According to r2SCAN+rVV10, β-cristobalite silicon dioxide (No. 122) (uniaxial strain ε = -2% along [110]) has a mean atomic volume of 14.1 A^3/atom. In the lab, unstrained SiO2 (P3121) shows a volume of 12.56 Å³/atom (diffraction). At the PBEsol level, alpha-titanium (No. 194) (biaxially strained by -2.4% in the (10-10) plane) shows a mean atomic volume of 16.3 A^3/atom. When unstrained Ti (P63/mmc) is measured, the volume is 17.64 Å³/atom (diffraction). According to r2SCAN, tetragonal CaMg2Zn3 (No. 123) has a mean atomic volume of 19.5 A^3/atom. According to r2SCAN, tetragonal bismuth oxytelluride (Bi2O2Te) (No. 139) (biaxially strained by -1.6% in the (001) plane) has a mean atomic volume of 20.0 A^3/atom. According to r2SCAN, CuPt-ordered InP0.5As0.5 has a mean atomic volume of 27.1 A^3/atom. According to r2SCAN, α-cristobalite GeO2 (P41212) has a mean atomic volume of 14.7 A^3/atom. When GeO2 (P42/mnm) is measured, the volume is 9.20 Å³/atom (diffraction). At the r2SCAN level, trigonal Ti2W4CN5 (No. 156) shows a mean atomic volume of 10.1 A^3/atom. At the MS1 level, cubic Rb2PdH6 (No. 225) shows a mean atomic volume of 17.6 A^3/atom. According to HSE06, Na2Pd3O4 (Immm) (+2% uniaxial strain along [001]) has a mean atomic volume of 12.4 A^3/atom. At the LDA level, rhombohedral Pb2Ge2STe3 (No. 160) shows a mean atomic volume of 27.2 A^3/atom. At the BLYP level, antifluorite dimagnesium carbide shows a mean atomic volume of 13.7 A^3/atom. At the r2SCAN level, monoclinic InGa4PAs4 (No. 8) shows a mean atomic volume of 23.3 A^3/atom. At the SevenNet-l3i5+D3(BJ) (machine-learned potential) level, rhombohedral Hg2Zn3Se4Te (No. 160) (biaxially strained by -1% in the (0001) plane) shows a mean atomic volume of 26.2 A^3/atom. According to MACE-MPA-0 (machine-learned potential), monoclinic ordered Ga0.25Al0.75N (No. 12) has a mean atomic volume of 8.7 A^3/atom. According to MACE-MPA-0+D3(BJ) (machine-learned potential), monoclinic Mg2PbSe2S (No. 12) has a mean atomic volume of 21.8 A^3/atom. According to HSE06, rhombohedral Ga2Al2P3Sb (No. 160) has a mean atomic volume of 22.5 A^3/atom. According to HSE06, orthorhombic Au2Si (No. 63) has a mean atomic volume of 19.5 A^3/atom. At the LDA level, NaCl-type tin(II) selenide (uniaxial strain ε = +1.2% along [110]) shows a mean atomic volume of 25.6 A^3/atom. In the lab, unstrained SnSe (Fm-3m) shows a volume of 27.27 Å³/atom (diffraction). At the PBEsol level, hexagonal Ba2PtCuSb2 (No. 187) shows a mean atomic volume of 28.5 A^3/atom. At the r2SCAN level, LiNbOsSn (F-43m) shows a mean atomic volume of 15.9 A^3/atom. At the HSE06 level, trigonal Cd2BeSSe2 (No. 156) shows a mean atomic volume of 23.7 A^3/atom. At the PBEsol level, η-Ti3N2 (under 4.5 GPa) shows a mean atomic volume of 10.7 A^3/atom. At the HISS level, monoclinic GaAl3N3P (No. 8) (biaxially strained by -3% in the (010) plane) shows a mean atomic volume of 12.1 A^3/atom. According to TM, tetragonal SrAuCuSi2 (No. 119) has a mean atomic volume of 18.1 A^3/atom. At the HSE06 level, Y2ZrScP2 (Immm) (+1.6% biaxial strain in the (001) plane) shows a mean atomic volume of 21.2 A^3/atom. At the r2SCAN level, rhombohedral Li2LuO6Br (No. 148) (under 8 GPa) shows a mean atomic volume of 9.9 A^3/atom. At the MACE-MPA-0 (machine-learned potential) level, KCd2InTeSe3 (Cm) shows a mean atomic volume of 34.0 A^3/atom. According to HISS, CaSn2 (P-3m1) (+3% uniaxial strain along [11-20]) has a mean atomic volume of 30.7 A^3/atom. According to HSE06, Cs3SO4Br (P-43m) has a mean atomic volume of 31.4 A^3/atom. According to LDA, rhombohedral Ti2V3Ni (No. 166) has a mean atomic volume of 13.4 A^3/atom. According to MACE-MPA-0 (machine-learned potential), tetragonal BaSr2SnC (No. 123) (remark: doubtful: it relaxed to a cell whose proportions differ from the given one's by over 8%) has a mean atomic volume of 33.6 A^3/atom. According to PBEsol, tetragonal Cu2IrZn (No. 123) has a mean atomic volume of 12.5 A^3/atom.